First-principles data

formula  space group  case  functional  remark  result  experiment
ordered In0.375Ga0.625Sb  #6  neutral missing Sb atom (site 6 of 8), periodic cell with 32 atoms  PBEsol  doubtful  net magnetic moment of the simulation cell (spin only) 0.333 Bohr magnetons; largest on-site spin moment 0.031 Bohr magnetons  -
zirconia  #137  (101) facet, 11.8 Å thick film  PBEsol  -  electron affinity (EA) 3.20 eV  ZrO2 (phase not stated): electron affinity = 2.5 eV
VNbO5  #9  substitutional N impurity at the O site (site 5 of 5), dopant: N, 10%  LDA  -  net magnetic moment of the simulation cell (spin only) 1 Bohr magnetons; largest on-site spin moment 0.255 Bohr magnetons  -
InGa3Te4  P3m1  Fe substituting for Ga (site 1 of 3), 1 in 12  LDA  doubtful: it includes the strain energy of another functional's geometry  energy of substitution 2.15 eV  -
ordered InTe0.5Se0.5  #186  -  r2SCAN+D3(BJ)  -  hole effective mass mh* harmonically averaged over directions 0.184 m_e  -
Sn3SiGe2O12  P2  -  HSE06@PBE  -  calculated band gap 4.11 eV  -
cubic perovskite potassium magnesium fluoride  -  neutral missing K atom, periodic cell with 40 atoms  mBJ  -  net magnetic moment of the simulation cell (spin only) 1 Bohr magnetons; largest on-site spin moment 0.052 Bohr magnetons  -
Cu2CsI3  #63  neutral missing I atom (4-fold site), 24-atom supercell, referenced to the pure elements  PBEsol+D3(BJ)-ATM  doubtful: it includes the strain energy of another functional's geometry  ΔEf 3.12 eV  -
ZnAgCa2  #38  (010) facet, 6.1 Å thick film  PBEsol  -  surface energy γ 0.75 J m-2  -
AuNa3S2  #167  neutral H interstitial, 24-atom supercell, referenced to the pure elements  PBE  doubtful: it includes the strain energy of another functional's geometry  ΔEf 1.62 eV  -
Pd2GeSi  Pmn21  (100) surface, 3.4 Å film  PBEsol  doubtful  electronic DOS in a window of about ±0.2 eV centered on the Fermi energy 0.290 states/eV per atom  -
β-GaS  P63/mmc  sheet, 3 layers  PBE+D3(BJ)  -  ionization potential 5.85 eV  GaS (P63/mmc): ionisation energy = 6.5 eV (ultraviolet photoemission in ultrahigh vacuum)